First-principles data

Q: What does r2SCAN+D4 give for Ru2Ge3 (P-4c2)?
A: The calculated minimum direct band gap is 0.45 eV.
As measured, it has a band gap of 0.34 eV (tetragonal high-temperature phase, high-temperature phase, gap derived from resistivity, resistivity vs temperature).

Task: estimate the hybrid DFT (HSE06) result for defect chalcopyrite HgGa2Se4.
Answer: calculated minimum direct band gap 1.83 eV
As measured, it has a smallest direct gap of 1.95 eV (thiogallate, 300 K, optical).

Q: What does revTPSS give for cubic Na2MoO4?
A: The calculated minimum direct band gap is 4.53 eV.
In experiments on Na2MoO4 (Fd-3m), the optical gap is 4.57 eV (absorption edge from [F(R)hv]^2 plot, UV-Vis diffuse reflectance).

Q: What does PBE0 give for LiOH (P4/nmm)?
A: The calculated minimum direct band gap is 6.58 eV.

Task: estimate the HSEsol result for BiTaO4 (Pnna).
Answer: calculated minimum direct band gap 4.53 eV
Experiment gives BiTaO4 (P-1) a band gap of 2.77 eV (powder, UV-visible diffuse reflectance).

Task: estimate the hybrid DFT (HSE06) result for TlAsS2 (P21/c).
Answer: calculated minimum direct band gap 2.52 eV
When it is measured, the band gap is 1.8 eV (lorandite).

Q: What does PBE0 give for SrCd2Sb2 (P-3m1) (using the r2SCAN-rVV10 relaxed structure)?
A: The calculated minimum direct band gap is 1.23 eV.

Task: estimate the LAK result for Zn2Mo3O8 (P63mc).
Answer: calculated minimum direct band gap 2.03 eV
In the lab, it shows a smallest direct gap of 1.9 eV (single crystal, photoelectrochemical photocurrent spectrum).